LiSbTe2 (R-3m)
functional: GGA-PBEsol
G_VRH: 21.87 GPa
aggregate Young's modulus Y (VRH): 54.39 GPa
C11: 71.89 GPa
C12: 19.83 GPa
C13: 22.06 GPa

Al3NP2 (P3m1)
functional: PBEsol+D3(BJ)
lowest ω_opt(Γ) (< 0 if imaginary): 82.78 cm^-1

CaPd2Si2 (calcium palladium silicide) (I4/mmm)
functional: GGA-PBEsol
mean atomic volume: 17.1 Å³/atom

GaAl2PSb2 (Cm)
functional: GGA-PBEsol
remark: doubtful
mean electronic dielectric constant ε_∞: 12.37
n_∞ (orientational average): 3.517

TiSi3C4 (P-4m2), ε_biax = -1% in the (001) plane
functional: GGA-PBEsol
C13: 143.7 GPa
C33: 367.9 GPa
C44: 61.66 GPa
strain-induced change in total energy: 2.670 meV/atom
average in-plane stress (σ_xx + σ_yy)/2 (tensile > 0): -3.752 GPa
isotropic Poisson ratio (VRH): 0.320

L12 TaCo3
functional: GGA-PBEsol
dimensionless electron–phonon coupling λ_el-ph: 0.180
electron mean free path at room temperature: 9.831 nm

RuMo3N4 (ruthenium molybdenum nitride) (P-6m2)
functional: GGA-PBEsol
mean atomic volume: 9.9 Å³/atom

diamond (carbon), +0.8% [001] uniaxial strain
functional: GFN1-xTB (tight binding)
strain-induced change in total energy: 1.066 meV/atom
uniaxial stress (tension positive): 7.689 GPa

Ti (Fm-3m)
functional: PET-OMAD-S (machine-learned potential)
mean atomic volume: 16.7 Å³/atom
experiment: Ti (P63/mmc): volume = 17.64 Å³/atom (diffraction)

rock-salt barium monoselenide, ε_biax = -1.5% in the (001) plane
functional: GGA-PBEsol
G_VRH: 24.12 GPa
aggregate Young's modulus Y (VRH): 61.41 GPa
strain-induced change in total energy: 5.943 meV/atom
average in-plane stress (σ_xx + σ_yy)/2 (tensile > 0): -1.718 GPa
isotropic Poisson ratio (VRH): 0.273

Li3Si (lithium silicide) (Pm-3m)
functional: revPBE
calculated E_g: 0.00 eV

K4IF3 (Pm-3m)
functional: PBE+D3(BJ)
hole eff. mass (directional harmonic avg.): 1.481 m0
G_VRH: 11.86 GPa
aggregate Young's modulus Y (VRH): 30.08 GPa
maximum zone-centre vibrational frequency of the computational cell: 262.3 cm^-1
isotropic Poisson ratio (VRH): 0.268
polycrystalline P-wave velocity: 3.878 km/s

HfMg2B6 (hafnium magnesium boride) (R-3m)
functional: GGA-PBEsol
ρ_calc: 5.612 g/cc
avg. NN distance r_NN: 2.004 Å
unit-cell parameter a: 5.360 Å
unit cell dimension c: 10.42 Å
mean separation ⟨d⟩ between magnesium and its 12 closest neighbors: 2.494 Å
mean separation ⟨d⟩ between hafnium and its 12 closest neighbors: 2.487 Å

ordered Hg0.5Zn0.5Se (P3m1)
functional: LDA
remark: without LO-TO splitting
highest Γ-point phonon frequency: 217 cm^-1

CuTlTe2 (copper thallium telluride) (I-42d)
functional: r²SCAN
formation energy: -0.18 eV/atom
experiment: CuTlTe2 (phase not stated): formation enthalpy = -72.6 kJ/mol (298 K, EMF)

TiAgGa2 intermetallic (P3m1)
functional: GGA-PBEsol
calculated E_g: 0.00 eV

HfMoN2 (hafnium molybdenum nitride) (P-6m2)
functional: GGA-PBEsol
ρ_calc: 11.88 g/cc
avg. NN distance r_NN: 2.180 Å
unit-cell parameter a: 2.975 Å
unit cell dimension c: 5.514 Å
avg. NN distance at the Mo site (6 neighbors): 2.156 Å

VFeSb (vanadium iron antimonide) (F-43m), at 8 GPa
functional: r²SCAN
calculated lowest direct band-gap energy E_dir: 1.307 eV

elemental potassium (Im-3m)
functional: r²SCAN
mean atomic volume: 76.5 Å³/atom
experiment: volume = 72.23 Å³/atom (78 K, diffraction)

strontium disilicide (P-3m1)
functional: PET-OMat-S (machine-learned potential)
lowest ω_opt(Γ) (< 0 if imaginary): 152.9 cm^-1

LuAsO3 (R-3c)
functional: GGA-PBEsol
remark: without LO-TO splitting
highest Γ-point phonon frequency: 559 cm^-1

BN (F-43m), -0.5% biaxial strain in the (001) plane
functional: GGA-PBEsol
mean atomic volume: 5.8 Å³/atom
experiment: unstrained BN (F-43m): volume = 5.91 Å³/atom (diffraction)

InCu2Sb (indium copper antimonide) (P-6m2)
functional: r²SCAN
mean atomic volume: 18.7 Å³/atom

Ni3CdN (nickel cadmium nitride) (Pm-3m), ε_biax = +2% in the (001) plane
functional: SevenNet-l3i5 (machine-learned potential)
mean atomic volume: 11.6 Å³/atom
experiment: unstrained Ni3CdN (Pm-3m): volume = 11.40 Å³/atom (diffraction)